Calculated properties

rVV10 predicts that AlGeTe₃ (space group No. 162) has an atomic volume of 30.8 A^3/atom.
WC predicts that BiLaRb₂Te₄ (space group No. 10) has an atomic volume of 38.8 A^3/atom.
Experiment gives unstrained PtS2 (P-3m1) a volume of 18.26 Å³/atom (diffraction). r2SCAN+D3(BJ) predicts that 1T-PtS2 (space group P-3m1) (+3% biaxial strain in the (10-10) plane) has an atomic volume of 19.4 A^3/atom.
rVV10 gives ordered In₀.₅Al₀.₅Cl₃ (space group No. 5) (ε_biax = +1% in the (001) plane) an atomic volume of 25.1 A^3/atom.
Measurements on As2Te3 (C2/m) find a volume of 28.45 Å³/atom (diffraction). HSE06+D3(BJ) gives alpha-arsenic telluride (space group No. 12) an atomic volume of 26.5 A^3/atom.
r2SCAN+SOC predicts that GaMo₂C MAX phase has an atomic volume of 13.2 A^3/atom.
r2SCAN+D3(BJ) gives AuPS₂ (space group No. 8) an atomic volume of 21.6 A^3/atom.
r2SCAN+rVV10 predicts that HgCd₃S₂Te₂ (space group No. 160) has an atomic volume of 29.7 A^3/atom.
PET-MAD-S 1.6 (machine-learned potential) predicts that ZnCdSn3O8 (space group Cm) has an atomic volume of 13.0 A^3/atom.
Tersoff (force field) predicts that ordered Si₀.₆₂₅Ge₀.₃₇₅ (space group No. 215) has an atomic volume of 21.0 A^3/atom.
GGA-PBEsol predicts that Rb4HgP2 (space group R-3m) has an atomic volume of 38.8 A^3/atom.
Measurements on BP (F-43m) find a volume of 11.77 Å³/atom (diffraction). optB88-vdW gives wurtzite BP (space group P63mc) an atomic volume of 11.8 A^3/atom.
LDA predicts that Hf₂S₄Br₃Cl (space group No. 1) has an atomic volume of 23.2 A^3/atom.
GGA-PBEsol gives Ti₂N₂O (space group No. 139) an atomic volume of 13.9 A^3/atom.
MACE-MPA-0 (machine-learned potential) predicts that ScYSe₂ (space group No. 8) has an atomic volume of 22.6 A^3/atom.
SevenNet-0 (machine-learned potential) gives Hg₂Mg₂Te₃Se (space group No. 8) an atomic volume of 33.7 A^3/atom.